Computed values

## PdLi2O2 (No. 71), (010) surface, slab thickness = 7.6 Å
HSE06@PBE results
calculated band-gap energy: 2.77 eV

## MoNbAs2 (No. 164)
DFT-r2SCAN results
lattice parameter a: 6.750 angstrom
length of lattice vector c: 6.835 angstrom

## Ga2Al3As4Sb (R3m), (11-20) surface, 6.1 Å film
PBE+D4 results
ionisation energy: 5.11 eV

## Cd8Se3STe4 (No. 156)
SevenNet-0 (machine-learned potential) results
ΘD (elastic): 139.8 K

## HgMg5SSe5 (No. 8)
HSE06@PBE results
calculated band-gap energy: 2.52 eV

## WC-type niobium nitride (No. 187), (11-20) surface, slab thickness = 7.4 Å
PET-MAD-S 1.6 (machine-learned potential) results
surface energy γ: 3.31 J/m²

## NbAsP (No. 12), (100) surface, slab thickness = 11.9 Å
DFT-PBEsol results
near-Fermi-level density of states (DOS, window half-width ≈ 0.2 eV): 0.332 states/eV per atom

## O3-potassium chromium disulfide, (11-20) surface, slab thickness = 7.2 Å
DFT-PBEsol results
largest on-site spin moment: 2.680 μB

## Ge2SSe (No. 11), two-dimensional (2D) nanosheet, 1 ML
HSE06@PBE results
calculated band-gap energy: 1.71 eV
lab value: bulk Ge2SSe (alloy, Pnma): band gap 1.28 eV (optical absorption)

## MoSi3C4 (No. 156), P_C center (site 4 of 4), 1 in every 16 substituted
DFT-PBEsol results
lattice parameter a: 3.111 angstrom
length of lattice vector c: 10.75 angstrom
average distance from the dopant site to its 4 nearest neighbors: 2.183 angstrom
per-atom volume change ΔV/V0: 3.183 %

## InNi2La2 (No. 127), (100) surface, slab thickness = 11.3 Å
DFT-r2SCAN results
work function φ: 2.58 eV

## Al2AsSb (R3m), neutral As vacancy, 28-atom cell
DFT-PBEsol results
average outward movement of the atoms coordinating the defect site: -0.370 angstrom
displacement d_max of the most displaced host atom: 1.153 angstrom

## Na4SeSO8 (No. 22), N_O center (4-fold site), 1 in every 16 substituted
DFT (LDA) results
remark: doubtful: it includes the strain energy of another functional's geometry
substitution energy E_sub: 4.64 eV

## TaCr3CN3 (No. 156), P_C center, 1 in every 4 substituted
DFT-PBEsol results
near-Fermi-level density of states (DOS, window half-width ≈ 0.4 eV): 0.501 states/eV per atom
total spin magnetic moment of the cell: 0.000 μB
spin polarisation in the vicinity of the Fermi level: 0.59 %

## Al2Ru4NbTi (No. 166), (10-10) surface, slab thickness = 5.0 Å
WC results
near-Fermi-level density of states (DOS, window half-width ≈ 0.2 eV): 0.751 states/eV per atom

## CoNiB2 (C2/m), (100) surface, 3.6 Å film
DFT-PBEsol results
surface energy γ: 2.52 J/m²

## Ti4Hf2C3N3 (No. 8), Fe_Ti center (site 1 of 4), doped with 25% iron
r2SCAN+rVV10 results
near-Fermi-level density of states (DOS, window half-width ≈ 0.4 eV): 0.291 states/eV per atom

## MgPb, (100) film, about 11 Å thick (on the ordered crystal's own axes), with In for the outermost Mg
DFT (LDA) results
work function φ: 4.18 eV

## Sn2S3Se (No. 166)
DFT-PBEsol results
shear modulus (VRH average): 25.51 GPa
polycrystalline Young's modulus (Hill): 63.04 GPa
elastic stiffness coefficient c11: 74.91 GPa
elastic stiffness coefficient c12: 21.68 GPa
elastic stiffness coefficient c13: 19.64 GPa
elastic stiffness coefficient c33: 86.23 GPa

## TaAg2SbO6 (No. 148)
DFT-PBE results
transverse acoustic velocity vT in polycrystalline form: 3.122 km s⁻¹
ΘD (elastic): 449.2 K

## AlInP2 (No. 115), Ge_Al center, 1 in every 8 substituted
DFT-PBEsol results
remark: doubtful
total spin magnetic moment of the cell: 0.206 μB
largest on-site spin moment: 0.030 μB

## Al2PAs (R3m), (11-20) surface, 5.9 Å film
DFT (LDA) results
calculated lowest direct bandgap: 0.242 eV

## RbCs4F5 (No. 12)
HSE06@PBE results
calculated lowest direct bandgap: 7.512 eV

## MgGePAs (No. 160)
PET-OMat-S (machine-learned potential) results
formation energy from the elements: -0.12 eV atom⁻¹

## Au3Sc (No. 194), (0001) surface, slab thickness = 7.2 Å
DFT-r2SCAN results
remark: doubtful: it includes the strain energy of another functional's geometry
surface energy γ: 1.19 J/m²

## CdCl2-type cobalt chloride, two-dimensional (2D) nanosheet, 4-layer stack
LDA (VWN) results
magnetic moment: 1.00 μB/atom

## MoTiC (No. 156), Ti_i^× center, supercell size: 27 atoms
LAK results
near-Fermi-level density of states (DOS, window half-width ≈ 0.4 eV): 0.423 states/eV per atom

## In2AlP3 (Imm2), (010) surface, 12.2 Å film
DFT-PBEsol results
calculated lowest direct bandgap: 1.540 eV

## Pb3Sn2Se2Te3 (Imm2), (010) surface, 9.4 Å film
DFT-HSE06 results
calculated band-gap energy: 0.78 eV

## Au2SbAsO8 (C2)
DFT-PBEsol results
remark: doubtful: it includes the strain energy of another functional's geometry
enthalpy of mixing ΔH_mix from the C2/c end members AuAsO4 and AuSbO4: 57.07 meV per atom

## RuNiGeSi (P21), (001) surface, 14.1 Å film
DFT-PBEsol results
work function φ: 4.75 eV

## brucite H2MgO2
MACE-MPA-0+D3(BJ) (machine-learned potential) results
shear modulus (VRH average): 47.57 GPa
polycrystalline Young's modulus (Hill): 115.2 GPa
elastic stiffness coefficient c11: 178.4 GPa
elastic stiffness coefficient c12: 54.30 GPa
elastic stiffness coefficient c13: 18.35 GPa
elastic stiffness coefficient c33: 96.66 GPa
lab value: shear modulus 35.8 GPa (Brillouin elastic constants), C11 156.7 GPa (brucite, trigonal, single crystal, 300 K, Brillouin scattering), C12 44.4 GPa (brucite (CdI2-type, trigonal), single crystal, 300 K, Brillouin spectroscopy), C13 12 GPa (brucite, trigonal, single crystal, 300 K, Brillouin scattering), C33 46.3 GPa (brucite, trigonal, single crystal, 300 K, Brillouin scattering)